When BaRu2As2 (I4/mmm) is measured, the resistivity is 170 μΩ cm (polycrystal, 310 K, DC four-probe). We ran r2SCAN on ThCr2Si2-type BaRu2As2 (space group I4/mmm) and found that its resistivity from phonons at 300 K (in the basal plane) is 25.43 μΩ cm, its resistivity from phonons at 300 K (along c) is 40.87 μΩ cm, its electron-phonon coupling constant λ is 0.225 and its electrons' mean free path at 300 K is 9.793 nm.

When Sr8Co3Ru (space group Pm-3m) is calculated with MACE-MPA-0 (machine-learned potential), the lowest optical phonon at the zone centre (negative if imaginary) is -29.29 cm⁻¹.

When RhIr2V (space group P4/mmm) ((110) in-plane biaxial strain of -1%) is calculated with PBEsol, the volume is 13 Å³ per atom.

We ran r2SCAN on AlCo2Ge2 (space group P-3m1) and found that its volume is 13 Å³ per atom.

In the lab, GaSe (P63/mmc) shows a volume of 24.13 Å³/atom (diffraction). When GaSe (space group Cm) is calculated with optB88-vdW, the volume is 25 Å³ per atom.

When TlLi2AsI6 (space group R-3) (+1% uniaxial deformation along [0001]) is calculated with DD-r2SCANH, the calculated smallest direct gap is 3.079 eV.

We ran PET-OMat-S (machine-learned potential) on ZnCuSr2 (space group R3m) and found that its volume is 33 Å³ per atom.

When HIrS2 (space group P3m1) is calculated with evGW0@r2SCAN, the calculated smallest direct gap is 2.769 eV.